BEEF-vdW run on tetragonal BaZn2Bi2 (space group I4/mmm, tetragonal), +0.5% uniaxial strain along [110] (remark: doubtful: the k-mesh, or the interpolation on it, may be too coarse) finished: E_strain = 0.052 meV per atom, σ (uniaxial, tension positive) = 0.085 GPa
LDA run on trigonal LiGeBiTe3 (space group P3m1, trigonal) (remark: doubtful) finished: static dielectric constant ε0 = 96.2
MACE-MPA-0+D3(BJ) (machine-learned potential) run on HfTiSnS6 (space group R-3), R-3 order with 100% unlike pairs (remark: doubtful: it relaxed to a cell whose proportions differ from the given one's by over 8%) finished: volume = 20.8 A^3/atom
r2SCAN run on cubic nickel disilicide (space group Fm-3m, cubic) finished: N(E) within ~0.2 eV of EF = 0.274 states/eV per atom, mean magnitude of the group velocity on the Fermi surface = 6.757 10⁵ m/s, Voigt–Reuss–Hill shear modulus = 58.90 GPa, E_Hill = 157.6 GPa, C11 = 205.2 GPa, C12 = 140.9 GPa
LAK run on cubic Re3Si (space group Pm-3n, cubic) finished: N(E) within ~0.2 eV of EF = 0.837 states/eV per atom
GLLB-SC run on monoclinic Ba2BiTaO6, +3% biaxial strain in the (010) plane finished: computed minimum direct band gap = 4.343 eV; vs measured: Ba2BiTaO6 (R-3): band gap 3.2 eV (film, 40 nm, optical absorption)
HSE06 run on CuAlSnSe4 (space group I-4) finished: computed minimum direct band gap = 1.799 eV, median optical transition energy = 5.843 eV
r2SCAN run on tetragonal NbMo7 (space group P4/mmm, tetragonal), at 10 GPa finished: length of lattice vector a = 4.427 Å, unit cell dimension c = 6.278 Å, D_calc = 10.32 g/cm³, average nearest-neighbour interatomic distance = 2.709 Å, shortest Mo nearest-neighbour distance = 2.705 Å, d_max from Mo to its first coordination shell = 2.722 Å